Calculated properties

Compound  Symmetry  Case  experiment  Theory  Volume per atom [A^3/atom]
CdZnSeTe  P3m1  -  -  GGA-PBE  30
Hg3SSeTe  P3m1  under biaxial strain of -0.8% in the (0001) plane  -  revPBE  32
lithium cobalt fluoride LiCoF4  P21/c  uniaxial [010] strain of -2%  unstrained LiCoF4 (P21/c): volume 10.65 Å³/atom (diffraction)  GGA-PBE  11
HgBe3S2Se2  Pmm2  under biaxial strain of +1% in the (010) plane  -  GGA-PBEsol  18
copper gallium thallium sulfide Cu2GaTlS4  I-4  -  -  MACE-MPA-0+D3(BJ) (machine-learned potential)  20
ordered PbSi1.5Ge2.5  I-4m2  -  -  GGA-PBEsol  25
ordered Ge0.1Si0.9  I-4m2  -  -  MACE-MPA-0 (machine-learned potential)  21
Li2CoGeO4  P2/m  -  -  WC  9